Computed values

tetragonal GdCu9In2 [P4/mbm] by r2SCAN => formation energy -0.15 eV/atom
tetragonal AgHg2GaSe4 [I-42m] by HSE06 => formation energy -0.45 eV/atom
tetragonal LaFeRhSi2 [P4/nmm], without spin polarization by r2SCAN => formation energy -0.78 eV/atom
Ca7Ag16GaTe16 [P-3m1] by HSEsol => formation energy -0.74 eV/atom
spinel cobalt rhodium oxide by r2SCAN => formation energy -1.01 eV/atom
marcasite-type ruthenium diantimonide by r2SCAN+rVV10 => formation energy -0.30 eV/atom; vs measured: formation enthalpy -50.4 kJ/mol (give or take 0.016, by direct synthesis calorimetry)
Ba2FeO4 [P21/c] by r2SCAN => formation energy -2.44 eV/atom
MnCoGe [P63mc] by r2SCAN => formation energy -0.18 eV/atom
tetragonal MgZr [P4/mmm] by r2SCAN => formation energy 0.07 eV/atom
tetragonal YScZr8N10 [P4/m] by r2SCAN => formation energy -1.97 eV/atom
monoclinic Hf2Sb2H [C2/m] by r2SCAN => formation energy -0.60 eV/atom
Y4Al2O9 [P21/c] by r2SCAN+rVV10 => formation energy -3.74 eV/atom